{"formula": "Li7O2I3", "sg": "I4/mmm", "xc": "PET-OMat-S (machine-learned potential)", "average volume per atom [Å^3/atom]": 17}
{"formula": "SnCuNi2", "sg": "I4/mmm", "case": "-1% biaxial strain parallel to (001)", "xc": "SCAN+rVV10", "average volume per atom [Å^3/atom]": 13, "experimental value": "unstrained SnCuNi2 (Fm-3m): volume = 13.05 Å³/atom (diffraction)"}
{"formula": "In2AlGaTe4", "sg": "I-42m", "xc": "hybrid DFT (HSE06)", "remark": "doubtful: it includes the strain energy of another functional's geometry", "formation energy from the elements [eV/atom]": -0.4}
{"formula": "V3Ta", "sg": "Fm-3m", "xc": "DFT (r2SCAN)", "formation energy from the elements [eV/atom]": 0.0}
{"formula": "Si", "sg": "Ia-3", "case": "+1% biaxial strain in the (110) plane", "xc": "DFT (PBEsol)", "remark": "metallic, and in good metals electrons carry most of the heat; the lattice part leaves out scattering by electrons, so may be too high", "lowest optical-branch frequency at the BZ center (negative for an imaginary mode) [1/cm]": 150.8, "mean κ_lat (T = 300 K) [W/mK]": 16.25, "average lattice thermal conductivity of the isotopically pure crystal at 300 K [W/mK]": 16.56, "experimental value": "unstrained Si (Ia-3): thermal conductivity = 20 W/(m K) (polycrystal, 300 K, measured total)"}
{"formula": "GaAl2InBAs5", "sg": "Cm", "case": "+2% biaxial strain parallel to (001)", "xc": "hybrid DFT (HSE06)", "lattice parameter a [Å]": 21.07, "b [Å]": 3.998, "unit cell dimension c [Å]": 5.499, "theoretical density [g/cm^3]": 4.648, "average nearest-neighbor distance ⟨d_NN⟩ [Å]": 2.346, "shortest Al nearest-neighbour distance [Å]": 2.438}
{"formula": "Ba4PI4Br", "sg": "C2/m", "xc": "DFT (r2SCAN)", "theoretical density [g/cm^3]": 4.168, "average nearest-neighbor distance ⟨d_NN⟩ [Å]": 3.349, "lattice parameter a [Å]": 21.46, "b [Å]": 4.844, "unit cell dimension c [Å]": 9.274, "lattice angle β of the conventional cell [degrees]": 105.2}
{"formula": "GaFe", "sg": "Pm-3m", "xc": "DFT (PBEsol)", "total magnetic moment per atom [μB per atom]": 0.4}
{"formula": "Fe2YGeSi", "sg": "I4mm", "case": "+1.5% biaxial strain parallel to (001)", "xc": "HISS", "remark": "doubtful: the cell isn't fully relaxed", "theoretical energy band gap [eV]": 0.0}
{"formula": "GaBAsSb", "sg": "Cc", "xc": "LAK", "remark": "doubtful: it includes the strain energy of another functional's geometry", "formation energy from the elements [eV/atom]": 0.0}
{"formula": "Y3TaSe7", "sg": "Cmcm", "xc": "DFT (PBEsol)", "lowest optical-branch frequency at the BZ center (negative for an imaginary mode) [1/cm]": -89.38}
{"formula": "AgCu3Ba2O4", "sg": "C2/m", "case": "-1% axial strain in the [010] direction", "xc": "DFT (PBEsol)", "remark": "without LO-TO splitting", "highest phonon wavenumber at q = 0 (without LO–TO splitting) [1/cm]": 619}
{"formula": "Au2HgCl2Br2", "sg": "C2", "xc": "PET-OMAD-S+D3(BJ) (machine-learned potential)", "average volume per atom [Å^3/atom]": 25}
{"formula": "CsNaNb2O6", "sg": "Pm", "xc": "DFT (r2SCAN)", "remark": "doubtful: two programs disagree under PBEsol", "lowest optical-branch frequency at the BZ center (negative for an imaginary mode) [1/cm]": 81.63}
{"formula": "ordered InP0.8Sb0.2", "sg": "Imm2", "case": "-1.2% biaxial strain parallel to (100)", "xc": "DFT (r2SCAN)", "maximum distance from In to its first-shell neighbors [Å]": 2.780, "(100) out-of-plane strain [%]": 0.843}
{"formula": "MgHg2Zn3Te6", "sg": "P3m1", "xc": "BLYP+U", "average volume per atom [Å^3/atom]": 35}
{"formula": "Ga2PtRu", "sg": "P4/mmm", "xc": "DFT (LDA)", "DOS within ~0.2 eV of E_F [states/eV per atom]": 0.308}
{"formula": "Zr4N3O", "sg": "Cmmm", "xc": "HSE03+SOC", "DOS within ~0.2 eV of E_F [states/eV per atom]": 0.316}
{"formula": "Zn3Se2Te", "sg": "C222", "xc": "LC-ωPBE", "theoretical min. direct gap [eV]": 6.503}
{"formula": "SnMgF6", "sg": "Fm-3m", "xc": "DFT (r2SCAN)", "theoretical density [g/cm^3]": 3.492, "average nearest-neighbor distance ⟨d_NN⟩ [Å]": 1.965, "lattice parameter a [Å]": 7.878, "average of the 6 shortest interatomic distances from the Mg site [Å]": 1.975}
{"formula": "ordered Rb0.5Na0.5MgP", "sg": "P4mm", "xc": "DFT (PBEsol)", "average volume per atom [Å^3/atom]": 25}
{"formula": "Mg3CdZn4Te8", "sg": "P3m1", "xc": "PET-OMAD-S (machine-learned potential)", "elastic stiffness constant C44 [GPa]": 13.12, "Poisson's ratio (Voigt–Reuss–Hill average)": 0.327, "v_L (polycrystal) [km/s]": 3.547, "shear sound speed (polycrystalline) [km/s]": 1.800, "θ_D^el [K]": 191.8}
{"formula": "SnIn2ZnP4", "sg": "I-42m", "xc": "DFT (LDA)", "average volume per atom [Å^3/atom]": 23}
{"formula": "PbCl4", "sg": "C2/c", "case": "at 1.5 GPa", "xc": "r2SCAN+D3(BJ)", "lattice parameter a [Å]": 11.65, "b [Å]": 5.121, "unit cell dimension c [Å]": 10.08, "theoretical density [g/cm^3]": 4.287, "average nearest-neighbor distance ⟨d_NN⟩ [Å]": 2.395, "shortest Cl nearest-neighbour distance [Å]": 2.395}